Simulation summary

Si6C5Ge (space group Cm) / PBE+rVV10L / density of states N(E) averaged over approximately EF ± 0.4 eV 0.081 states/eV per atom
PX-phase PbTiO3, (001) biaxial strain, ε = -1.5% / PBE / computed minimum direct band gap 2.311 eV
ordered Ge0.5Sn0.5Se0.5Te0.5 (space group P4/mmm) / vdW-DF-cx / ΔHf -0.30 eV atom⁻¹
CaMgF4 (space group P4/mmm) / GW (G0W0@PBE) / computed minimum direct band gap 10.02 eV
ZrAgGe (space group I4/mmm) / PET-OMat-S (machine-learned potential) / K0 108 GPa
BaSrHf2O6 (space group P4/mmm) / RPBE (remark: doubtful) / hole eff. mass (directional harmonic avg.) 1.285 m_0
NbMo2WSe8 (space group Pmm2), (010) biaxial strain, ε = +1.5% / r²SCAN+D3(BJ) / unit cell dimension a 3.392 Å / unit-cell edge length b 12.81 Å / c lattice constant 5.879 Å / mass density 7.154 g cm⁻³ / average nearest-neighbour interatomic distance 2.545 Å / min. Mo–1NN distance 2.539 Å
InCoF4 (space group P-43m) / HSE06 / net magnetic moment μ 0.34 μB/atom
In2CH2 (space group I-4m2) / PET-OMAD-S (machine-learned potential) / softest optical mode frequency at q = 0 (negative if unstable) -294.6 cm^-1
Pd3Ru3GeSi2 (space group P-6) / PBE / mass density 9.548 g cm⁻³ / average nearest-neighbour interatomic distance 2.464 Å / unit cell dimension a 6.387 Å / c lattice constant 3.698 Å / mean distance between the ruthenium site and the 4 closest atoms 2.441 Å
ordered In0.5Ga0.5Te (space group P-6m2) / PBE+D3(BJ) / C33 33.93 GPa / C44 12.41 GPa
VWGe2Si2 (space group P4/mmm) / r2SCAN / volume per atom 13.9 A^3/atom
rutile GeO2, uniaxial strain ε = -1% along [100] / PBEsol / volume per atom 9.4 A^3/atom [lab value: unstrained GeO2 (P42/mnm): volume = 9.22 Å³/atom (diffraction)]
MnSn2 (space group I4/mcm), uniaxial strain ε = -0.5% along [100] / PBE / c lattice constant 5.405 Å / mass density 8.234 g cm⁻³ / average nearest-neighbour interatomic distance 2.775 Å / min. Sn–1NN distance 2.811 Å / first-shell Sn bond distance (max.) 3.498 Å / mean transverse strain ε_trans 0.078 % [lab value: unstrained MnSn2 (CuAl2 (C16) type, I4/mcm): c = 5.436 Å (X-ray diffraction)]
Mn2TiSnO6 (space group R3) / HSE06 / net magnetic moment μ 0.00 μB/atom
PdSeS (space group Pca21), +2% biaxial strain in the (001) plane / rev-vdW-DF2 (remark: doubtful) / density of states N(E) averaged over approximately EF ± 0.4 eV 0.314 states/eV per atom
Mn3Fe2O6 (space group P1) / r2SCAN / largest on-site spin moment 4.450 μB
InGaAlAs3 (space group P3m1), uniaxially strained by +1.5% along [11-20], zero transverse strain / SevenNet-0 (machine-learned potential) (remark: without LO-TO splitting) / top zone-centre optical mode 287 cm^-1
Li2ThN2 (space group P-3), at a pressure of 3 GPa / HSEsol / computed electronic band gap 3.16 eV
CuBiO2 (space group Immm), -1.5% biaxial strain in the (010) plane / PET-MAD-S 1.6 (machine-learned potential) / energy difference ΔE with respect to the unstrained lattice 4.289 meV per atom / mean biaxial stress (tension positive) -2.926 GPa
ordered BaZr0.5Ti0.5O3 (space group Pmm2), (001) biaxial strain, ε = +2% / PBE / first-shell Ti bond distance (max.) 2.117 Å / relative change in the (001) interplanar spacing -1.459 %
Sr3SiSe (space group P3m1) / PBE / ΔHf -0.76 eV atom⁻¹
LaGdV2O6 (space group P4/mmm) / CHGNet 0.3.0 (machine-learned potential) (remark: not the ground state) / softest optical mode frequency at q = 0 (negative if unstable) -156.5 cm^-1
ordered Na0.5Li0.5Fe2O3 (space group P-3m1) / PBEsol / net magnetic moment μ 1.50 μB/atom
ordered AgCl0.6Br0.4 (space group Immm) / GFN1-xTB (tight binding) / average electron effective mass 0.69 m_0
YMn2O4 (space group R-3m) / r²SCAN+rVV10 (remark: doubtful: it includes the strain energy of another functional's geometry) / ΔHf -2.62 eV atom⁻¹
CuPt-ordered In0.5Ga0.5As, (0001) biaxial strain, ε = -1% / MACE-MPA-0 (machine-learned potential) / volume per atom 26.4 A^3/atom
ordered Ge2.5Si0.5N4 (space group R-3m) / PBEsol / computed electronic band gap 2.13 eV
SbNbO4 (space group Pna21), (001) biaxial strain, ε = +1% / r2SCAN / first-shell Sb bond distance (max.) 2.624 Å
ScSi2VO8 (space group I-4m2) / PBE / volume per atom 10.1 A^3/atom
In2AlN3 (space group Imm2), uniaxial strain ε = -1.2% along [001] / PBEsol (remark: without LO-TO splitting) / top zone-centre optical mode 673 cm^-1
MnFeCoNi (space group Pmm2) / MACE-MPA-0 (machine-learned potential) / volume per atom 11.5 A^3/atom